Calculated properties

Compound	Space group	Method	Remark	Result	lab value
Ca6TeSe5	C2/m	r2SCAN+rVV10	-	dE_g/dP -49.7 meV/GPa; theoretical dE_g/d ln V 2.55 eV; theoretical volume deformation potential of the minimum direct band gap 1.31 eV; modulus of hydrostatic compression 51.2 GPa	-
FeAlO<sub>3</sub>	Pna2<sub>1</sub>	r2SCAN+U	-	dE_g/dP -1.9 meV/GPa; theoretical dE_g/d ln V 0.38 eV; theoretical volume deformation potential of the minimum direct band gap 0.17 eV; d ln M/d ln V 0.09; modulus of hydrostatic compression 200 GPa	-
CuRhSiS<sub>4</sub>	Imma	DFT-r2SCAN	-	dE_g/dP 8.8 meV/GPa; theoretical dE_g/d ln V -1.01 eV; theoretical volume deformation potential of the minimum direct band gap -0.17 eV; modulus of hydrostatic compression 115 GPa	-
InIrS	Pmn2<sub>1</sub>	DFT-r2SCAN	-	dE_g/dP 5.3 meV/GPa; theoretical dE_g/d ln V -0.61 eV; theoretical volume deformation potential of the minimum direct band gap -0.70 eV; modulus of hydrostatic compression 115 GPa	-
Cu<sub>2</sub>MnF<sub>8</sub>	I-42m	r2SCAN+U	-	dE_g/dP -17.6 meV/GPa; theoretical dE_g/d ln V 2.13 eV; theoretical volume deformation potential of the minimum direct band gap 2.14 eV; d ln M/d ln V 0.46; modulus of hydrostatic compression 121 GPa	-
Cs<sub>3</sub>TiBr<sub>6</sub>	C2/c	r2SCAN+U+rVV10	-	dE_g/dP -16.2 meV/GPa; theoretical dE_g/d ln V 0.14 eV; theoretical volume deformation potential of the minimum direct band gap -0.08 eV; d ln M/d ln V 0.03; modulus of hydrostatic compression 8.8 GPa	-
Sr<sub>7</sub>CaRh<sub>2</sub>O<sub>12</sub>	R32	DFT-r2SCAN	-	dE_g/dP -9.7 meV/GPa; theoretical dE_g/d ln V 1.05 eV; theoretical volume deformation potential of the minimum direct band gap 0.94 eV; d ln M/d ln V 0.13; modulus of hydrostatic compression 108 GPa	-
Y<sub>2</sub>MnCrO<sub>6</sub>	P2<sub>1</sub>/c	r2SCAN+U	-	dE_g/dP 1.2 meV/GPa; theoretical dE_g/d ln V -0.24 eV; theoretical volume deformation potential of the minimum direct band gap -0.89 eV; d ln M/d ln V 0.26; modulus of hydrostatic compression 195 GPa	-
Sr<sub>6</sub>FeN<sub>5</sub>	P6<sub>3</sub>/mcm	DFT-r2SCAN	-	dE_g/dP 3.0 meV/GPa; theoretical dE_g/d ln V -0.20 eV; d ln M/d ln V 0.20; modulus of hydrostatic compression 67.9 GPa	-
CrP<sub>2</sub>O<sub>7</sub>	P2<sub>1</sub>	r2SCAN+U	-	dE_g/dP 6.9 meV/GPa; theoretical dE_g/d ln V -0.42 eV; d ln M/d ln V 0.40; modulus of hydrostatic compression 61.5 GPa	-
CaLaTi2O6	Pc	r2SCAN+U	-	dE_g/dP -23.6 meV/GPa; theoretical dE_g/d ln V 4.25 eV; theoretical volume deformation potential of the minimum direct band gap 2.16 eV; d ln M/d ln V 0.06; modulus of hydrostatic compression 180 GPa	-
SrPdO3	Cmcm	DFT-r2SCAN	-	dE_g/dP 9.4 meV/GPa; theoretical dE_g/d ln V -1.43 eV; theoretical volume deformation potential of the minimum direct band gap -1.53 eV; modulus of hydrostatic compression 151 GPa	-
BaEr2CuO5	Pnma	DFT-r2SCAN	4f levels left out; 4f moments left out	dE_g/dP 1.3 meV/GPa; theoretical dE_g/d ln V -0.18 eV; theoretical volume deformation potential of the minimum direct band gap -0.12 eV; d ln M/d ln V 0.05; modulus of hydrostatic compression 139 GPa	-
yellow InCl	-	r2SCAN+rVV10	-	dE_g/dP -149 meV/GPa; theoretical dE_g/d ln V 3.01 eV; theoretical volume deformation potential of the minimum direct band gap 3.05 eV; modulus of hydrostatic compression 20.3 GPa	-
PbBi<sub>2</sub>Nb<sub>2</sub>O<sub>9</sub>	I4/mmm	DFT-r2SCAN	-	dE_g/dP 3.9 meV/GPa; theoretical dE_g/d ln V -0.49 eV; modulus of hydrostatic compression 125 GPa	-
CuC3N3H4Cl	P-1	r2SCAN+rVV10	-	dE_g/dP 88.3 meV/GPa; theoretical dE_g/d ln V -1.34 eV; theoretical volume deformation potential of the minimum direct band gap -0.64 eV; modulus of hydrostatic compression 15.2 GPa	-
Mn<sub>2</sub>O<sub>3</sub>	R-3	r2SCAN+U	-	dE_g/dP -3.3 meV/GPa; theoretical dE_g/d ln V 0.57 eV; theoretical volume deformation potential of the minimum direct band gap 0.59 eV; d ln M/d ln V 0.33; modulus of hydrostatic compression 175 GPa	Mn2O3 (Ia-3): bulk modulus 169.1 GPa (powder, synchrotron X-ray diffraction in a diamond anvil cell)
C<sub>3</sub>H<sub>6</sub>O<sub>2</sub>	P2<sub>1</sub>/c	r2SCAN+rVV10	-	dE_g/dP -66.3 meV/GPa; theoretical dE_g/d ln V 0.73 eV; theoretical volume deformation potential of the minimum direct band gap 0.34 eV; modulus of hydrostatic compression 11.1 GPa	-
RbNaZn<sub>2</sub>Sb<sub>2</sub>	P-3m1	r2SCAN+rVV10	-	dE_g/dP 19.4 meV/GPa; theoretical dE_g/d ln V -0.47 eV; theoretical volume deformation potential of the minimum direct band gap -0.51 eV; modulus of hydrostatic compression 24.2 GPa	-
LaP<sub>3</sub>O<sub>9</sub>	Cc	DFT-r2SCAN	-	dE_g/dP 111 meV/GPa; theoretical dE_g/d ln V -2.65 eV; theoretical volume deformation potential of the minimum direct band gap -2.94 eV; modulus of hydrostatic compression 24.0 GPa	-
C<sub>10</sub>H<sub>7</sub>BF<sub>2</sub>N<sub>2</sub>O<sub>2</sub>	P-1	r2SCAN+rVV10	-	dE_g/dP -129 meV/GPa; theoretical dE_g/d ln V 1.51 eV; theoretical volume deformation potential of the minimum direct band gap 1.38 eV; modulus of hydrostatic compression 11.7 GPa	-
Cu<sub>2</sub>FeCrO<sub>4</sub>	P-3m1	r2SCAN+U	-	dE_g/dP -4.3 meV/GPa; theoretical dE_g/d ln V 0.68 eV; theoretical volume deformation potential of the minimum direct band gap 0.68 eV; d ln M/d ln V 0.13; modulus of hydrostatic compression 158 GPa	-
K₂NaCo(NO₂)₆	Fm-3	r2SCAN+U	-	dE_g/dP -4.3 meV/GPa; theoretical dE_g/d ln V 0.13 eV; theoretical volume deformation potential of the minimum direct band gap 0.07 eV; modulus of hydrostatic compression 31.3 GPa	-
CrTi(PO<sub>4</sub>)<sub>2</sub>	P1	r2SCAN+U	-	dE_g/dP -3.7 meV/GPa; theoretical dE_g/d ln V 0.49 eV; d ln M/d ln V 0.18; modulus of hydrostatic compression 133 GPa	-
CsZrPS<sub>5</sub>	P-1	r2SCAN+rVV10	-	dE_g/dP -156 meV/GPa; theoretical dE_g/d ln V 1.55 eV; theoretical volume deformation potential of the minimum direct band gap 1.58 eV; modulus of hydrostatic compression 9.9 GPa	-
Ba2LaNbO6	R-3	DFT-r2SCAN	-	dE_g/dP 15.9 meV/GPa; theoretical dE_g/d ln V -2.04 eV; theoretical volume deformation potential of the minimum direct band gap -3.04 eV; modulus of hydrostatic compression 129 GPa	-
BiSe<sub>2</sub>	C2/m	r2SCAN+rVV10	-	dE_g/dP -69.1 meV/GPa; theoretical dE_g/d ln V 1.32 eV; theoretical volume deformation potential of the minimum direct band gap 3.79 eV; modulus of hydrostatic compression 19.1 GPa	-
Li2CaHfF8	I-4	DFT-r2SCAN	-	dE_g/dP 25.6 meV/GPa; theoretical dE_g/d ln V -2.12 eV; theoretical volume deformation potential of the minimum direct band gap -2.25 eV; modulus of hydrostatic compression 82.6 GPa	-
Y<sub>2</sub>V<sub>3</sub>O<sub>9</sub>	P2<sub>1</sub>	r2SCAN+U	-	dE_g/dP -16.7 meV/GPa; theoretical dE_g/d ln V 2.71 eV; theoretical volume deformation potential of the minimum direct band gap 2.85 eV; d ln M/d ln V 0.35; modulus of hydrostatic compression 162 GPa	-
Rb<sub>2</sub>Na<sub>2</sub>IrO<sub>4</sub>	P2<sub>1</sub>/c	DFT-r2SCAN	-	dE_g/dP -14.2 meV/GPa; theoretical dE_g/d ln V 0.68 eV; theoretical volume deformation potential of the minimum direct band gap 0.66 eV; d ln M/d ln V 0.07; modulus of hydrostatic compression 48.1 GPa	-
NaTlF<sub>4</sub>	P3<sub>1</sub>21	DFT-r2SCAN	-	dE_g/dP 21.3 meV/GPa; theoretical dE_g/d ln V -1.41 eV; theoretical volume deformation potential of the minimum direct band gap -1.53 eV; modulus of hydrostatic compression 66.2 GPa	-
Tl<sub>2</sub>OsBr<sub>6</sub>	I4/mmm	r2SCAN+rVV10	-	dE_g/dP -48.5 meV/GPa; theoretical dE_g/d ln V 1.15 eV; theoretical volume deformation potential of the minimum direct band gap 0.72 eV; d ln M/d ln V 0.33; modulus of hydrostatic compression 23.7 GPa	-